PBEsol gives Al at the Si position (AlSi) (next to 2 Ge, 2 Ir and 4 Pt) in IrPtGeSi in Pm (25% Al) a density of states within about 0.4 eV of the Fermi level of 0.235 states/eV per atom. PBEsol gives a neutral Al vacancy (VAl) (site 1 of 5) in GaAl₅N₆ in P3m1 (48-atom cell) a mean outward shift of the defect site's first shell of neighbours of 0.221 Å and a largest shift of a host atom of 0.229 Å. PBEsol predicts that BiFeO3 in R3c (remark: not the ground state) has a net moment of 0.64 μB/atom. As measured, BiFeO3 (perovskite) has a saturation moment per atom of 0.01 μB (in a saturating field, 5 K, weak ferromagnetism of canted antiferromagnet, epitaxial film, SQUID magnetometry). PBE gives Bi₂Se₃ in Pnma (remark: doubtful: the k-points may have missed a band edge, or a crossing of bands) a theoretical smallest direct gap of 1.093 eV. As measured, Bi2Se3 (tetradymite, R-3m) has a band gap of 0.27 eV (298 K). PW91 gives CsRbSBr₃I₃ in R3m a hole mass (harmonic mean over directions) of 0.879 m_e. PBE gives the (11-20) ordered Mg₀.₂Hg₀.₈S surface in R3m (4.2 Å film) a theoretical band gap of 1.53 eV. PBE+D3(BJ) predicts that a nanosheet of β-GaS (3 layers) has an ionization energy of 5.79 eV. Measurements on GaS (P63/mmc) find an ionisation energy of 6.5 eV (ultraviolet photoemission in ultrahigh vacuum). PBE predicts that the (110) RuNiAl₂ surface in P4/mmm (8.5 Å film) has a surface energy of 1.92 J/m2. SCAN predicts that the (010) ordered In₀.₄Ga₀.₄Al₀.₂As surface in Cm (6.1 Å film) has an electron affinity of 4.79 eV. PBE gives a neutral interstitial O atom (Oᵢ) in B2 TiRu (32-atom cell) a density of states within about 0.4 eV of the Fermi level of 0.344 states/eV per atom. PBEsol gives Cs₂PtF₆ in Fm-3m a mean electronic relative permittivity of 2.326, a long-wavelength refractive index (mean over directions) of 1.525 and a birefringence (extraordinary less ordinary index) of 0.000. Measurements on Cs2PtF6 (P-3m1) find a refractive index of 1.542 (powder, at 589 nm, along c, grain immersion in white light). r²SCAN gives ordered Hg₀.₂₅Zn₀.₇₅Te₀.₇₅Se₀.₂₅ in Cm a theoretical band gap of 0.74 eV. mBJ predicts that Sb at the Si position (SbSi) (site 1 of 2) in ScSi₂TaO₈ in I-4m2 (1 in 6) (remark: doubtful: the moment doesn't fit the electron count, so bands are partly filled on this k-mesh) has a net spin moment of the cell of 0.778 μB and a largest spin moment on one atom of 0.193 μB. PBEsol gives ordered AlAs₀.₇₅P₀.₂₅ in P-43m a mean electron mass of 0.30 m_e. PBEsol gives the (010) surface of HfTi3N2 in Amm2 (6.9 Å film) a work function of 3.65 eV. MACE-MPA-0+D3(BJ) (machine-learned potential) gives a neutral O vacancy (VO) (next to 2 Cd, 1 Mg and 1 Zn) in MgCdZnO₃ in Cm (36-atom cell, from the pure elements) a defect formation energy of 3.63 eV. WC gives Na3Cl2Br in I4/mmm (remark: doubtful: it includes the strain energy of another functional's geometry) an energy of formation of -1.77 eV/atom. PBE predicts that F at the O position (FO) (site 3 of 4) in monoclinic CsHSO₄ (1 in 16) has a mean distance from the doped site to its 2 nearest neighbours of 1.723 Å and a change in volume per atom of 6.090 %. MEAM (force field) gives the (100) NiFe surface in C2/m (8.1 Å film) a surface energy of 1.94 J/m2. PBE predicts that vanadium at the Sn position (site 1 of 2) in ordered Sn₀.₇₅Ge₀.₂₅O₂ in Cmmm (1 in 6) has a net spin moment of the cell of 1.001 μB and a largest spin moment on one atom of 0.967 μB. LDA predicts that the (010) ordered Na₀.₅Li₀.₅S surface in C2/m (9.2 Å film) (remark: doubtful: it includes the strain energy of another functional's geometry) has a surface energy of 0.60 J/m2. WC gives a neutral Zr vacancy in HfZrTiN3 in P3m1 (24-atom cell) a density of states within about 0.4 eV of the Fermi level of 0.316 states/eV per atom. PBEsol predicts that the neutral vacancy (VSi) (site 3 of 3) in open-framework Si (Si24) (36-atom cell, from the pure elements) (remark: doubtful: it includes the strain energy of another functional's geometry) has a defect formation energy of 3.50 eV. PBE gives Mn₃Ge in P6₃/mmc an energy of formation of -0.07 eV/atom.